First-principles data

adsorbed Si(CH3)(OC(CF3)(CHC(CF3)(O))) on iridium (111) was studied in r²SCAN+rVV10//rev-vdW-DF2 (remark: the same calculation in rev-vdW-DF2 missed its lab check), where its formation energy (against CH4(g), SiH4(g), H2O(g), HF(g) and H2(g)) equals 6.19 eV. Within r²SCAN+rVV10, a surface O atom (bonded to 2 La, and to Zr of the adsorbate; level with the adsorbate-free surface's top heavy atom) beside the adsorbed product of the step O-H* + ZrCp(NMe2)3 → O-Zr(C5H5)(NMe2)2* + HNMe2 on hydroxylated hexagonal La2O3(0001) (10.0 OH/nm²) (adsorbed at an areal density of 0.83/nm²) (remark: one of several forms of this termination; the surface is metastable, as it has a lower form; the product may have lower forms) is found to have a shortest bond length O-La of 2.51 Å, a longest bond length O-La of 2.55 Å and a bond length O-Zr (to the adsorbate) of 1.93 Å. Within LAK on r²SCAN geometries, a Zn atom (neighbours O at 1.92, 1.97, 2.00 and 2.00 Å; nearest metal Zn at 3.17 Å; 3.14 Å from the defect) at an O vacancy holding one H (charge 0; as H on metal; the missing O was bonded to 2 In and 1 Ga; nearest metals Ga at 1.8 Å, In at 2.0 Å, In at 3.0 Å, Zn at 3.1 Å and In at 3.8 Å) in low-density a-InGaZnO4 (ρ = 4.75 g/cm³) (remark: not checked against measurements; a learned potential made the glass; the isotropic part lacks core polarization; this form is never the stable one in HSE06) is found to have an isotropic ⁶⁷Zn hyperfine coupling of 5.9 MHz, a principal ⁶⁷Zn hyperfine value (smallest in size) of 4.6 MHz, a principal ⁶⁷Zn hyperfine value (middle in size) of 5.5 MHz and a principal ⁶⁷Zn hyperfine value (largest in size) of 7.7 MHz. Within r²SCAN+rVV10, the reaction O-Zr(NMe2)3* + H2O → O-Zr(NMe2)2(OH)* + HNMe2 (co-reactant's ligand exchange; following O-H* + Zr(NMe2)4 → O-Zr(NMe2)3* + HNMe2; the grafted Zr is bonded to two O of the surface) on monoclinic ZrO2(-111) ALD starting surface with 4.5 bridging hydroxyls (OH) per nm² (1.33 nm² surface cell) (remark: not checked against measurements) is found to have an adsorption energy before reaction (negative if bound) of -1.24 eV, a reaction energy (from the separated reactants to the separated products) of -0.71 eV, a reaction energy (from the separated reactants to the separated products, at the best site found) of -0.83 eV, a reaction energy (from the separated reactants to the adsorbed products, before desorption) of -0.97 eV and a desorption energy of the gaseous product of 0.26 eV. Sn-doped antipolar o-HfO2 (Pbca) with Sn on 6.25% of cation sites and 3.12% of O sites vacant without charge compensation (stress-free, Hf30Sn2O62 SQS supercell, one configuration) was studied in DFT-PBEsol (remark: not checked against measurements), where its energy relative to the polar Pca21 phase equals -12.8 meV per formula unit. Within rev-vdW-DF2, a van der Waals stack of 8 WS2 monolayers in AbA BcB CaC AbA BcB CaC AbA BcB registry (sites labeled bottom to top, uppercase for anions and lowercase for cations) (remark: not checked against measurements) is found to have a valence band maximum relative to the vacuum above of -5.453 eV and a conduction band minimum relative to the vacuum above of -4.603 eV. When AlOs (Pm-3m) is measured, the formation enthalpy is -77 kJ/mol (powder, direct synthesis calorimetry). Within RPBE on rescaled r²SCAN geometries, AlOs in No. 221 is found to have a formation energy of -0.4 eV per atom. Within r²SCAN+rVV10, Ce-substituted Pbca Hf0.5Zr0.5O2 (antipolar orthorhombic), Ce/(all cations) = 6.25% (on a (001) polar-phase template at +1% epitaxial strain, in its own energetically favored orientation, one Hf15Zr15Ce2O64 quasirandom configuration) is found to have an effective coordination number of Ce of 6.8, a mean bond length of Ce of 2.269 Å, an effective coordination number of Hf of 6.8, a mean bond length of Hf of 2.145 Å, an effective coordination number of Zr of 6.8 and a mean bond length of Zr of 2.157 Å.